Calculated properties

At the DFT-HSE06 level, Al₂YLaO₆ (space group R32) shows a calculated energy gap of 6.24 eV.

According to DFT-PBEsol, the PtSeTe(010) surface (space group Cm) (t_film = 7.8 Å) has a calculated energy gap of 0.00 eV.

According to DFT-PBE, GaIrLi₂ (space group F4̄3m) has a calculated energy gap of 0.00 eV.

At the DFT-HSE06 level, the (11-20) surface of InGaSb2 (space group P3m1) (8.9 Å film) shows a calculated energy gap of 1.49 eV. In experiments on bulk Ga0.5In0.5Sb (alloy, F-43m), the band gap is 0.43 eV.

At the WC level, the Al₂GaScP₄(110) surface (space group P4/mmm) (t_film = 12.9 Å) shows a calculated energy gap of 0.00 eV.

According to DFT-PBEsol, the L21 AlCu₂Zr(110) surface (t_film = 4.4 Å) has a calculated energy gap of 0.00 eV.

According to DFT-PBE, the AlCrMo(110) surface (space group I4mm) (t_film = 8.8 Å) (remark: doubtful) has a calculated energy gap of 0.00 eV.

At the PBE0@PBE level, wurtzite AlP shows a calculated energy gap of 3.33 eV. In experiments on AlP (F-43m), the band gap is 2.45 eV (300 K).

According to DFT (LDA), a 2D form of gamma-GaSe (thickness of 3 layers) has a calculated energy gap of 1.18 eV. Experiment gives GaSe (R3m) a band gap of 3.5 eV (film, doped, 1 layer, 77 K, Scanning tunnelling spectroscopy).

At the DFT (LDA) level, a sheet of NbWS3Se (space group Cm) (2 layers) shows a calculated energy gap of 0.00 eV.

According to HSE06@PBE, the MgGeO₃(001) surface (space group C2/m) (t_film = 17.8 Å) has a calculated energy gap of 4.10 eV. Experiment gives bulk MgGeO3 (Pbca) an optical gap of 5.68 eV (polycrystal, 295 K, diffuse reflectance).

According to vdW-DF-cx, Nb2Br5Cl3 (space group Cm) has a calculated energy gap of 0.75 eV.

At the DFT-PBE level, K4SeS4 (space group P-43m) shows a calculated energy gap of 1.40 eV.

At the HSE06@PBE level, ZrPCl (space group P3m1) shows a calculated energy gap of 2.51 eV.

According to HSEsol, a 2D form of Si has a calculated energy gap of 0.00 eV.

At the HSE06@PBE level, MoSeTe (space group P3̄m1) shows a calculated energy gap of 0.90 eV.

According to DFT-HSE06, the (0001) surface of WSiGe (space group P3212) (11.1 Å film) has a calculated energy gap of 0.00 eV.

According to DFT (LDA), PbCdSSe (space group R3m) has a calculated energy gap of 0.37 eV.

At the DFT-PBEsol level, the VTiO₄(010) surface (space group Cmmm) (t_film = 13.0 Å) shows a calculated energy gap of 0.00 eV.

At the DFT-r2SCAN level, the Sn₃Se₂Te(112̄0) surface (space group P3̄m1) (t_film = 6.5 Å) shows a calculated energy gap of 0.00 eV.

According to PBE+D3(BJ), ZrCl₄ (space group P2/c) has a calculated energy gap of 3.56 eV.

According to HSE06@PBE, orthorhombic GeS (space group Pnma) has a calculated energy gap of 1.66 eV. Measurements on GeS (Pnma) find a band gap of 1.65 eV (orthorhombic, direct).

At the DFT-PBE level, the SnPbTe₃(112̄0) surface (space group R3m) (t_film = 4.3 Å) (remark: doubtful: the gap is so narrow that the bands may be crossed or inverted) shows a calculated energy gap of 0.11 eV.

According to DFT-PBEsol, Al₃ScO₆ (space group R3) has a calculated energy gap of 5.17 eV.